Computed values

Compound	Space group	System	Method	Remark	Result	experiment
TlTaF₆	R-3, no. 148	-	r2SCAN	-	mean electronic dielectric constant ε∞ 1.905; n_avg (long-wavelength limit, mean over directions) 1.380; extraordinary minus ordinary refractive index 0.000	-
Ta₂SbAsO₁₀	P-4, no. 81	-	SevenNet-0 (machine-learned potential)	-	isotropic aggregate VS 2.759 km s⁻¹; Debye characteristic temperature from elastic data 381.2 K	-
SrCO₃	R32, no. 155	-	DD-PBE0	-	calculated lowest direct bandgap 8.634 eV	-
AlN	Fm-3m	-	r2SCAN+D3(BJ)-ATM	-	mean electronic dielectric constant ε∞ 4.730; n_avg (long-wavelength limit, mean over directions) 2.175; extraordinary minus ordinary refractive index 0.000	AlN (P63mc): electronic permittivity 4.6, refractive index 2.15 (infrared)
VCu3Zn2	P4/mmm	-	PBEsol	-	DOS near EF (about ±0.4 eV) 0.526 states/eV per atom; maximum zone-centre vibrational frequency of the computational cell 264.0 1/cm	-
Cd3ZnSe4	Amm2	+3.6% shear strain between [010] and [100]	TASK	-	calculated lowest direct bandgap 1.951 eV	-
Na₂PbOTe	P4/mmm, no. 123	lattice parameters set to Na₂CdOTe values	r2SCAN+D3(BJ)	doubtful	extinction coefficient at 193 nm 1.693	-
Pb₅Si₂C	Cmm2, no. 35	-	HSE06	-	lowest zone-center optical phonon frequency (negative if imaginary) 10.52 1/cm	-
Ba₂Sr₂As₂O	I4/mmm, no. 139	-	MACE-MPA-0 (machine-learned potential)	without LO-TO splitting	highest-frequency Γ mode without LO–TO splitting 279 1/cm	-
NaGaSbH	P3m1, no. 156	-	vdW-DF2	-	CBM effective mass 0.03 m_0	-
AlAu₃	Pm-3m, no. 221	-	PET-OMat-S (machine-learned potential)	-	ΔHf -0.20 eV atom⁻¹	-
Pb₅ZnSe₆	C2/m, no. 12	lattice parameters set to Pb₅CdSe₆ values	HSE06	-	calculated lowest direct bandgap 1.381 eV	-
BaCuIn	P-6m2, no. 187	-	LDA	-	volume per atom 27.5 Å³ per atom	-
LaNbO4	P2/c	-	PET-OMAD-S (machine-learned potential)	-	K0 110 GPa	LaNbO4 (C2/c): bulk modulus 111 GPa (high-pressure study to 3.3 GPa)
Ca₃MoO₆	R-3, no. 148	-	HSE12s	-	volume per atom 13.6 Å³ per atom	-
Cu₂MgSnSSe₃	Cm, no. 8	-	MACE-MPA-0 (machine-learned potential)	-	polycrystalline shear modulus in the Voigt-Reuss-Hill approximation 19.29 GPa; Hill Young's modulus EH 51.77 GPa; Voigt-Reuss-Hill Poisson ratio ν_VRH 0.342; longitudinal wave speed cL in a polycrystal 4.124 km s⁻¹; isotropic aggregate VS 2.023 km s⁻¹; Debye characteristic temperature from elastic data 235.4 K	-